1. tetragonal Ga2LaLuZr (space group I-4m2), external pressure of 4 GPa: PET-OMat-S (machine-learned potential) volume 23.5 Å³ per atom
2. rhombohedral Al2As5In3 (space group R3m): vdW-DF3-opt1 volume 26.2 Å³ per atom
3. NTi2Zn MAX phase, (0001) plane strained biaxially by +1%: HSE06 volume 13.2 Å³ per atom
4. orthorhombic Ga3Ta (space group Fmmm): HSE06 volume 15.7 Å³ per atom [expt.: Ga3Ta (I4/mmm): volume 16.05 Å³/atom (diffraction)]
5. VInF3 (space group Pm-3m), -2% biaxial strain in the (111) plane: PBEsol+U volume 14.3 Å³ per atom
6. rhombohedral HfO3Pb (space group R3m), (0001) plane strained biaxially by -0.75%: WC volume 14.2 Å³ per atom [expt.: unstrained HfO3Pb (Pbam): volume 14.10 Å³/atom (100 K, diffraction)]
7. tetragonal AlCo2Ti (space group P4/mmm): PBEsol volume 12.0 Å³ per atom
8. trigonal Cd2HgSe6Zn3 (space group P3m1): PBEsol volume 25.2 Å³ per atom